Simulation summary

Within GGA-PBEsol, In6NP2As3 in No. 156 (+1% biaxial strain in the (0001) plane) (remark: without LO-TO splitting) is found to have a highest Γ-point phonon frequency of 484 cm-1. Within PET-OMat-S (machine-learned potential), ScCu2GaO4 in No. 164 (+1.5% biaxial strain in the (0001) plane) is found to have a ΔE vs. the undeformed cell of 3.748 meV/atom and a mean biaxial stress (tension positive) of 3.179 GPa. AlB2-type vanadium diboride in No. 191 (+3% uniaxial strain along [0001]) was studied in r²SCAN, where its V/N equals 7.9 A^3/atom. When unstrained VB2 (P6/mmm) is measured, the volume is 7.82 Å³/atom (diffraction). Within EAM (force field), Ta2Co in No. 140 (-2% biaxial strain in the (001) plane) is found to have a frequency of the lowest Γ-point optical mode (negative values denote imaginary frequencies) of 61.03 cm-1. Within r²SCAN, ScZrNi2 in No. 123 is found to have a theoretical density of 6.529 g/cm^3, a mean nearest-neighbour distance of 2.735 angstrom, a cell length a of 3.193 angstrom, a c lattice constant of 6.325 angstrom and a mean bond length between the Ni site and its 8 nearest neighbours of 2.757 angstrom. PdIn2 in No. 140 was studied in PET-MAD-S 1.6 (machine-learned potential), where its frequency of the lowest Γ-point optical mode (negative values denote imaginary frequencies) equals 67.75 cm-1. Ti2SSe3 in No. 6 (+3% uniaxial strain along [100], other dimensions held) was studied in rVV10, where its mean nearest-neighbour distance equals 2.510 angstrom, its smallest first-neighbour distance of selenium equals 2.573 angstrom and its longest Se bond length in the first coordination shell equals 2.610 angstrom. SrBi2O6 in No. 162 was studied in SevenNet-0+D3(BJ) (machine-learned potential), where its V/N equals 16.2 A^3/atom. In the lab, it shows a volume of 15.77 Å³/atom (diffraction). Within r²SCAN, Y2Ti2SiGe in No. 74 is found to have a formation energy from the elements of -0.76 eV/atom. ZrW2S5Se in No. 8 was studied in optPBE-vdW, where its frequency of the lowest Γ-point optical mode (negative values denote imaginary frequencies) equals 52.13 cm-1. Within r²SCAN, tetrachlorogermane in No. 121 (remark: doubtful: it includes the strain energy of another functional's geometry) is found to have a formation energy from the elements of -1.10 eV/atom. Within GGA-PBEsol, KRbNaInF6 in No. 216 is found to have an εs of 18.7. In2PAs in No. 156 (+1.2% biaxial strain in the (0001) plane) was studied in r2SCAN+D3(BJ), where its computed minimum direct band gap equals 0.459 eV. KF2 in No. 139 was studied in PET-MAD-S 1.6 (machine-learned potential), where its ω_max(Γ) of the simulation cell equals 458.4 cm-1. Within HSE06, HfZrCoNi in Amm2 is found to have a DOS within ~0.2 eV of EF of 0.619 states/eV per atom and an average Fermi velocity of 3.521 10⁵ m/s. Within r2SCAN+D4, Ca8N2P2TeSe in No. 38 is found to have a mh* (harmonic average over directions) of 0.378 m_e. HfTiP in No. 189 was studied in BEEF-vdW, where its V/N equals 16.0 A^3/atom. In2Ga3Sb5 in No. 44 was studied in HSE06, where its computed E_gap equals 0.41 eV. Experimentally, Ga0.6In0.4Sb (alloy, F-43m) has a band gap of 0.4 eV (polycrystal, 300 K, electrical and optical). GaAl2BP4 in No. 160 (+2.4% biaxial strain in the (0001) plane, other dimensions held) was studied in GGA-PBEsol (remark: doubtful), where its εs equals 12.0. Within HSE06, Bi2Ge2O7 in No. 12 is found to have an electron band mass of 0.55 m_e. GePbN2O in Cm was studied in r²SCAN, where its formation energy from the elements equals 0.04 eV/atom. Cs3Rb3Au4I2 in C2/m was studied in MS1, where its electron band mass equals 0.58 m_e. Within r²SCAN, CdSnAsSb in R3m (+3% uniaxial strain along [0001]) is found to have a DOS within ~0.2 eV of EF of 0.045 states/eV per atom, a ΔE vs. the undeformed cell of 5.610 meV/atom and a stress along the uniaxial loading direction (positive for tension) of 1.827 GPa. Within HSE12, YHfB4 in P6/mmm is found to have a second-order elastic constant C33 of 434.6 GPa, a second-order elastic constant C44 of 227.4 GPa, a VRH Poisson's ratio of 0.111, an isotropic aggregate VP of 8.054 km/s, a transverse sound velocity vt of the polycrystalline aggregate of 5.328 km/s and an elastic Debye temperature θD of 784.6 K.